formula	symmetry	system	functional	calculated energy band gap [eV]	measured
In₄Al₃NP₆	R3m, no. 160	in the In₄Al₃NAs₆ lattice	PBEsol	0.0	-
Co₇Pt intermetallic	Fm3̄m, no. 225	(001) biaxial strain, ε = +3%	PBEsol+SOC	0.0	-
tungsten vanadium selenide W₃VSe₈	P6̄m2, no. 187	(101̄0) biaxial strain, ε = +1.6%	PBEsol+DMFT	0.0	-
CaCu5-type YCo₅	-	-1% [112̄0] uniaxial strain	AM05	0.0	-
ordered PbZr₀.₅Ti₀.₅O₃	P4/mmm, no. 123	-	AM05+U	2.0	-
La₂MnIr₂ intermetallic	C2/m, no. 12	-	PBEsol+DMFT	0.0	-
MgTe	F-43m	-4.5% uniaxial strain along [111], other dimensions held	HSE06	3.2	unstrained MgTe (F-43m): band gap 3.5 eV (quoted in the Experimental column of Table 1)
zirconium platinum sulfide Zr₃PtS₈	P3̄m1, no. 164	-	HSE06+D3	1.4	-
C₁₂H₂₄N₂S₂	P1̄, no. 2	at 4.5 GPa	LDA	1.7	-
copper chromium telluride CuCr₂Te₄	Fd3̄m, no. 227	noncoplanar tetrahedral spin state	HSE06	0.0	-
C₃H₁₂GaN	R3m, no. 160	at 2 GPa	DD-r2SCANH	8.7	-
manganese metagermanate ilmenite	-	-	PBEsol	0.9	-
In4Al2N5As	P3m1	-	HSE12	0.0	-
vanadium iron sulfide VFe₅S₈	Pm, no. 6	at 20 GPa	HSEsol	0.0	-
MgCd2Hg2Te5	Imm2	+4.5% biaxial strain in the (001) plane, other dimensions held	HSE06	0.7	-
C10H8Cl2CuI2N2	P-1	+0.5% uniaxial strain along [100]	HSEsol	2.9	-
Cu₃AgZn₂Si₂Te₈	C2, no. 5	(010) biaxial strain, ε = +0.5%	HSE06	1.0	-
WRu₅ intermetallic	P6̄2m, no. 189	-	SG4	0.0	-
CrPt₉Au₂ intermetallic	P4/mmm, no. 123	in the CrPt₉Cu₂ lattice	HSE06	0.0	-
perfluoromethane phase II	-	at 2 GPa	HSE06+D3	12.3	-
Y₃Ta₂N₅O₂	I4/mmm, no. 139	-	PBEsol	0.3	-
Li₂CdSiS₂Se₂	Cc, no. 9	+1.5% (001) biaxial strain, out-of-plane dimension fixed	HSE12	3.2	-
ordered YTa₀.₅Nb₀.₅O₄	Pnc2, no. 30	at 12 GPa	PBEsol	3.2	-
Sc₄CoCu₃ intermetallic	P4/mmm, no. 123	-	HSE06	0.0	-
Rb2AgTlF6	C2/m	+2% uniaxial strain along [100]	r2SCAN	0.9	-
Na₅H₄F	R3̄m, no. 166	(0001) biaxial strain, ε = -0.5%	PBEsol	3.4	-
PNS₂Cl₆	Immm, no. 71	-	HSE06+D3	2.7	-
calcium magnesium arsenide CaMg₅As₄	P3̄m1, no. 164	-	SCAN	1.5	-
ordered Cd₀.₂Hg₀.₂Zn₀.₆O	R3m, no. 160	-	r2SCAN-L	0.0	-
Pd2AuMg	P42/mmc	+1% uniaxial strain along [110]	rev-vdW-DF2	0.0	-
ordered Ba₀.₅Sr₀.₅Co₂O₄	P3̄, no. 147	-1.5% [0001] uniaxial strain	r2SCAN	0.0	-
VSn intermetallic	P6/mmm, no. 191	(101̄0) biaxial strain, ε = +2%	TM	0.0	-